First-principles data

| Formula | Space group | System | Method | Remark | Result | expt. |
|---|---|---|---|---|---|---|
| LaGdO3 | Pna21 | - | r2SCAN, with HSE06's ε∞ | - | static relative permittivity 40.2 | LaGdO3 (B-type monoclinic, C2/m): static permittivity = 21.5 (ceramic, 300 K, capacitance measurement) |
| Mg4Pd3Cu | Im-3m | - | r2SCAN meta-GGA | - | magnetization M 0.00 μB/atom | - |
| ordered Rb0.25K0.5Na2.25Bi | P4/mmm | - | r2SCAN+rVV10 | - | atomic volume 29.4 Å3/atom | - |
| Tl3IO6 | R3 | - | r2SCAN meta-GGA | - | mass per unit volume 7.45 g/cm3; decomposition energy ΔEd (compound minus competing phases) 62 meV per atom; atomisation energy per atom 3.08 eV per atom | - |
| NaCu2 | Fd-3m | - | r2SCAN, for the best-conducting or the mean polarisation | above a zero of ε1 at 0.97 eV that is too damped to count | lowest plasmon excitation energy (polarization-averaged or polarized along the best-conducting direction) 8.41 eV | - |
| RbTe2O6 | P63mc | - | r2SCAN meta-GGA | - | atomic volume 14.8 Å3/atom | - |
| CeHf7O16 | P1 | - | r2SCAN meta-GGA | - | formation enthalpy -3.75 eV per atom | - |
| Mg6SeS5 | C2/m | (131)-oriented surface | r2SCAN meta-GGA | - | ionisation energy 5.72 eV | - |
| Hf2N2Cl | P-3m1 | - | r2SCAN, from the optical spectrum | - | intraband plasma frequency 3.20 eV | - |
| GeIrSe | Pbca | - | r2SCAN+rVV10 | - | theoretical minimum direct band gap 0.71 eV | - |
| PdPt3S4 | P42/m | - | HSE06 hybrid DFT | - | magnetization M 0.00 μB/atom | - |
| TiTaWSb | Pmmm | - | r2SCAN meta-GGA | - | formation enthalpy -0.13 eV per atom | - |
| AlTiN2 | P4/mmm | - | r2SCAN+rVV10 | - | reflectance difference between polarizations at 633 nm 33 points | - |
| ZrO(SeO3) | P212121 | - | r2SCAN meta-GGA | - | ε_inf 3.63 | - |
| NiMn2GaO6 | P1 | (0001)-oriented surface | r2SCAN meta-GGA | - | γ_surf 1.21 J/m2 | - |
| W3Tc | Fm-3m | - | r2SCAN meta-GGA | - | magnetization M 0.00 μB/atom | - |
| ordered In0.5Ga0.5 | P4/mmm | - | r2SCAN+rVV10 | - | intraband plasma frequency for a-axis polarisation 11.17 eV; ωp (E ∥ b) 11.17 eV; intraband plasma frequency for c-axis polarisation 10.88 eV; highest Drude plasma frequency along any direction 11.17 eV | - |
| LiBe3B4N | P-6m2 | - | r2SCAN meta-GGA | - | formation enthalpy -0.51 eV per atom | - |
| KAgTa2N4 | P-3m1 | - | HSE06 hybrid DFT | - | theoretical band-gap energy 2.07 eV | - |
| MgIr2S4 | Fd-3m | - | DD-r2SCANH with spin-orbit coupling | - | theoretical band-gap energy 2.13 eV | - |
| Ho5CuBi3 | P63/mcm | - | r2SCAN meta-GGA | - | bulk modulus B0 67 GPa | - |
| Tl2PtI6 | P21/c | - | r2SCAN+rVV10, without spin-orbit coupling | - | CBM effective mass 0.61 m_0 | - |
| Sc3ZnO | Pm-3m | - | DFT (PBEsol) | - | atomic volume 16.0 Å3/atom | - |
| ScHO | F-43m | - | r2SCAN meta-GGA | - | bulk modulus B0 160 GPa | - |